{"formula": "ScZr4AlSi2N", "sg": "C2/m", "xc": "PBEsol", "net magnetic moment [μB per atom]": 0.00}
{"formula": "AlTa2O6 (aluminum tantalum oxide)", "sg": "#136", "case": "(110)-oriented surface", "xc": "r²SCAN+rVV10", "ionization potential [eV]": 4.58}
{"formula": "CuAg2Zn3 intermetallic", "sg": "#164", "xc": "r2SCAN", "density [g/cm³]": 9.04, "energy above competing phases [meV/atom]": 57, "cohesive energy [eV/atom]": 2.36, "states at Fermi level [per eV per atom]": 0.24}
{"formula": "Ag2SnCl6", "sg": "P-31m", "xc": "HSE06, on the structure from r²SCAN+rVV10, of the electrons alone, at long wavelengths", "refractive index in HSE06": 2.041, "birefringence in HSE06": 0.042}
{"formula": "HgCd2BeTe4 (mercury cadmium beryllium telluride)", "sg": "#25", "xc": "r²SCAN+rVV10", "shear modulus [GPa]": 17, "Young's modulus [GPa]": 46}
{"formula": "Zr8Al4C11", "sg": "R-3m", "xc": "r2SCAN", "shear modulus [GPa]": 155, "Young's modulus [GPa]": 374}
{"formula": "Cd3Mg5Ag2I12Br6", "sg": "#150", "xc": "r²SCAN+rVV10", "formation energy [eV per atom]": -1.02}
{"formula": "Mg2Pt3O8", "sg": "R-3m", "xc": "DD-r²SCANH with spin-orbit coupling", "excess of the least direct gap over the band gap by DD-r2SCANH [eV]": 0.05}
{"formula": "Pd3Si2 (palladium silicide)", "sg": "#11", "case": "(112)-oriented surface", "xc": "r2SCAN", "surface energy [J/m²]": 1.31}
{"formula": "AlSnSbTe", "sg": "R3m", "xc": "r²SCAN+rVV10", "density [g/cm³]": 4.87, "energy above competing phases [meV/atom]": 90, "cohesive energy [eV/atom]": 3.30}
{"formula": "BeGe4O9", "sg": "#173", "xc": "HSE06", "formation energy [eV per atom]": -1.72}
{"formula": "BaAl2Ge2 (barium aluminum germanide)", "sg": "#139", "case": "(105)-oriented surface", "xc": "r2SCAN", "surface energy [J/m²]": 0.60}
{"formula": "Cs4Pb3Ge (cesium lead germanide)", "sg": "#218", "xc": "HSE06", "calculated band gap [eV]": 1.35}
{"formula": "In3ZnLa6Li3Se16", "sg": "#161", "case": "temperature: 300", "xc": "Boltzmann equation in r²SCAN", "mean lattice thermal conductivity at 300 K by the Boltzmann equation in r2SCAN [W/(m K)]": 0.98, "lattice thermal conductivity in its worst direction at 300 K by the Boltzmann equation in r2SCAN [W/(m K)]": 0.95, "ratio of the best direction's lattice thermal conductivity to the worst's at 300 K by the Boltzmann equation in r2SCAN": 1.10, "mean width of the phonons, as a share of their frequency, at 300 K by the Boltzmann equation in r2SCAN [%]": 2.20, "share of the lattice thermal conductivity that is tunnelling between modes at 300 K by the Boltzmann equation in r2SCAN [%]": 26.85}
{"formula": "TaMoO4 (tantalum molybdenum oxide)", "sg": "#13", "case": "temperature: 300", "xc": "Boltzmann equation in r²SCAN+U", "mean width of the phonons, as a share of their frequency, in r2SCAN+U at 300 K [%]": 1.1, "share of the lattice thermal conductivity that is tunnelling between modes at 300 K by the Boltzmann equation in r2SCAN+U [%]": 1.80}
{"formula": "PdBr2", "sg": "R-3", "xc": "r2SCAN", "volume [Å³ per atom]": 28.4, "expt.": "PdBr2 (C2/c): volume 27.39 Å³/atom (diffraction)"}
{"formula": "hexagonal Sb2Te", "sg": "#164", "xc": "Meep, on r²SCAN+D4", "wire-grid extinction ratio at 248 nm [dB]": 14.6, "wire-grid transmittance at 248 nm [%]": 41}
{"formula": "B4O3N2", "sg": "P1", "xc": "r²SCAN+rVV10", "net magnetic moment [μB per atom]": 0.00}
{"formula": "ramsdellite TiO2", "sg": "Pnma", "xc": "r2SCAN", "bulk modulus [GPa]": 89, "expt.": "bulk modulus 309 GPa (quasi-hydrostatic compression in a laser-heated diamond anvil cell)"}
{"formula": "Hf3B2C2", "sg": "#166", "case": "(10-17)-oriented surface", "xc": "r2SCAN", "work function [eV]": 3.98}
{"formula": "TmCuZnS3 (thulium copper zinc sulfide)", "sg": "#160", "case": "temperature: 300", "xc": "r²SCAN+rVV10", "lattice thermal conductivity in its best direction at 300 K by the Boltzmann equation in r2SCAN [W/(m K)]": 8.92, "mean lattice thermal conductivity with one isotope of each element at 300 K by the Boltzmann equation in r2SCAN [W/(m K)]": 8.16, "share of the heat-carrying phonons' scattering that is by four-phonon collisions at 300 K by the Boltzmann equation in r2SCAN [%]": 15.3, "free path beyond which half of the heat is carried at 300 K by the Boltzmann equation in r2SCAN [nm]": 103.4, "lattice thermal conductivity along a at 300 K by the Boltzmann equation in r2SCAN [W/(m K)]": 8.92, "lattice thermal conductivity along b at 300 K by the Boltzmann equation in r2SCAN [W/(m K)]": 8.92}
{"formula": "Ga3GeSbAs2", "sg": "#44", "xc": "r²SCAN+rVV10", "volume [Å³ per atom]": 24.1}
{"formula": "ZnH2", "sg": "Cmce", "xc": "HSE06+D3", "remark": "relaxed again to an a axis 28% shorter than its try's", "highest vibration at Γ, without the longitudinal shift, in HSE06 [cm⁻¹]": 1205, "share of the strongest infrared line in the strength of all, in HSE06 [%]": 47, "strength of the strongest infrared line in HSE06 [km/mol per formula unit]": 2948, "strength per volume of all the infrared lines in HSE06 [km/mol per Å³]": 230.66}
{"formula": "Ga4Hg2GeSiP8", "sg": "#111", "xc": "Boltzmann equation in the hybrid HSE06", "share of the lattice thermal conductivity that is tunnelling between modes at 300 K by the Boltzmann equation in HSE06 [%]": 0.60, "ratio of the best direction's lattice thermal conductivity to the worst's at 300 K by the Boltzmann equation in HSE06": 1.29, "lattice thermal conductivity in its worst direction at 300 K by the Boltzmann equation in HSE06 [W/(m K)]": 11.41, "mean width of the phonons, as a share of their frequency, at 300 K by the Boltzmann equation in HSE06 [%]": 0.51, "mean lattice thermal conductivity at 300 K by the Boltzmann equation in HSE06 [W/(m K)]": 13.65, "mean lattice thermal conductivity in HSE06 at 300 K in grains of 50 nm [W/(m K)]": 3.8}